## PtS (space group P42/m)
GGA-PBE results
cell volume per atom: 17.5 Å^3/atom
observed: PtS (P42/mmc): volume = 18.36 Å³/atom (diffraction)